In the lab, CdZn4S5 (alloy, F-43m) shows a band gap of 3.25 eV (film, 190 nm, optical absorption). orthorhombic CdZn4S5 (010) in Imm2 (9.6 Å film) was studied in HSE06, where its calculated smallest direct gap equals 3.162 eV.

Within sX-LDA, monoclinic Rb2Te5 (110) in C2/m (13.5 Å film) is found to have a calculated smallest direct gap of 1.236 eV.

As measured, bulk InP (cubic (-43m), F-43m) has a band gap of 1.35 eV. Within vdW-DF3-opt2, tetragonal InP (001) in P42/mnm (14.6 Å film) is found to have a calculated smallest direct gap of 0.572 eV.

triclinic Ag3Br2Cl2 (100) in P-1 (7.8 Å film) was studied in r2SCAN, where its calculated smallest direct gap equals 0.369 eV.

Within evGW0@r²SCAN, a sheet of SrI2 in R-3m (1 layer) is found to have a calculated smallest direct gap of 7.860 eV.

Experiment gives bulk TiS3 (P21/m) a band gap of 0.9 eV (77 K, photocurrent spectroscopy). An isolated sheet of orthorhombic TiS3 in Cmcm (1 layer) was studied in HISS, where its calculated smallest direct gap equals 1.472 eV and its hole mass (harmonic mean over directions) equals 0.424 m_e.

A thin (10-10)-oriented layer of GaF3 (about 7 Å thick, with Br for the outermost F) was studied in PBEsol, where its calculated smallest direct gap equals 3.541 eV.

Within LDA, monoclinic PbGe2Br6 in C2/m is found to have a calculated smallest direct gap of 2.065 eV.

monoclinic ZnPSeS2 in C2/m was studied in HSE06+D3, where its calculated smallest direct gap equals 3.188 eV.

monoclinic BaTeO4 (001) in P21/c (20.3 Å film) was studied in HSE06, where its calculated smallest direct gap equals 4.287 eV.

Within HSE06, the (100) surface of Zn2SnGeAs4 in I-4 (14.4 Å film) is found to have a calculated smallest direct gap of 1.060 eV.

Within r2SCAN, monoclinic Li2BrI (010) in Cm (4.3 Å film) is found to have a calculated smallest direct gap of 5.512 eV.